{"compound": "Al₂CuPd", "space_group": "Fm-3m", "method": "HISS", "calculated band gap [eV]": 0.00}
{"compound": "SnPbC3Si3", "space_group": "Pm", "method": "DFT-HSE06", "calculated band gap [eV]": 0.00}
{"compound": "BaSrCrTaO6", "space_group": "F-43m", "system": "at 4 GPa", "method": "HSE12", "remark": "not the ground state", "calculated band gap [eV]": 4.42}
{"compound": "Al₂Mn₇", "space_group": "P-3m1", "method": "DFT-HSE06", "calculated band gap [eV]": 0.00}
{"compound": "Al₅As₅InSb", "space_group": "Cm", "method": "DFT-HSE06", "calculated band gap [eV]": 0.66}
{"compound": "BaLa₂Se₃", "space_group": "P-3m1", "system": "sheared by +3.6% between the [11-20] and [0001] axes", "method": "DFT-HSE06", "calculated band gap [eV]": 0.00}
{"compound": "IGZO (InGaZnO₄)", "space_group": "R3m", "system": "sheared by +3% between the [0001] and [11-20] axes", "method": "evGW0@PBEsol", "calculated band gap [eV]": 3.17, "expt.": "unstrained InGaZnO4 (phase not stated): band gap 3.4 eV"}
{"compound": "Sc3Ru3Ge2Si", "space_group": "P-62m", "method": "DFT-r2SCAN", "calculated band gap [eV]": 0.00}
{"compound": "CaPbTe₂", "space_group": "P4/mmm", "method": "DFT-PBEsol", "calculated band gap [eV]": 0.95}
{"compound": "GaMgPt₂", "space_group": "P4/mmm", "method": "TM", "calculated band gap [eV]": 0.00}
{"compound": "GaNbZr", "space_group": "I4/mmm", "method": "PBEsol+DMFT", "calculated band gap [eV]": 0.00}
{"compound": "Hg₂Pt₃", "space_group": "P-3m1", "method": "HISS", "calculated band gap [eV]": 0.00}
{"compound": "Lu₂MoW", "space_group": "P4mm", "system": "using the Sc₂WMo cell parameters", "method": "DFT-HSE06", "calculated band gap [eV]": 0.00}
{"compound": "BiKLaRbSe₄", "space_group": "P2/m", "method": "DFT-PBEsol", "calculated band gap [eV]": 1.79}
{"compound": "Au₃CuTa₄Zr₄", "space_group": "I4mm", "method": "DFT-HSE06", "calculated band gap [eV]": 0.00}
{"compound": "chalcopyrite As₂MgSn", "method": "DFT (LDA)", "calculated band gap [eV]": 0.36}
{"compound": "InPt₂SiSr₂", "space_group": "P4mm", "method": "HSEsol+SOC", "calculated band gap [eV]": 0.00}
{"compound": "Al₃B₂P₅", "space_group": "Imm2", "method": "DFT-r2SCAN", "calculated band gap [eV]": 0.90}
{"compound": "beta-Ga2O3", "space_group": "C2/m", "system": "-1% uniaxial strain along [010]", "method": "DFT-HSE06", "calculated band gap [eV]": 4.23, "expt.": "unstrained Ga2O3 (C2/m): band gap 4.9 eV (bulk)"}
{"compound": "BCMn₄", "space_group": "I422", "method": "DFT-PBEsol", "calculated band gap [eV]": 0.00}
{"compound": "Cl₆Cs₂IrRb", "space_group": "Fm-3m", "method": "DFT-PBEsol", "calculated band gap [eV]": 1.97}
{"compound": "LaAl2Ge2", "space_group": "P-3m1", "method": "DFT-r2SCAN", "calculated band gap [eV]": 0.00, "expt.": "band gap 0 eV (a metal, no gap)"}
{"compound": "C₄SiTa₂Ti", "space_group": "P3m1", "method": "DFT-HSE06", "calculated band gap [eV]": 0.00}
{"compound": "AgGaSe₄Sn", "space_group": "I-4", "method": "DFT (LDA)", "calculated band gap [eV]": 0.63, "expt.": "AgGaSe4Sn (tetragonal): band gap 1.7 eV"}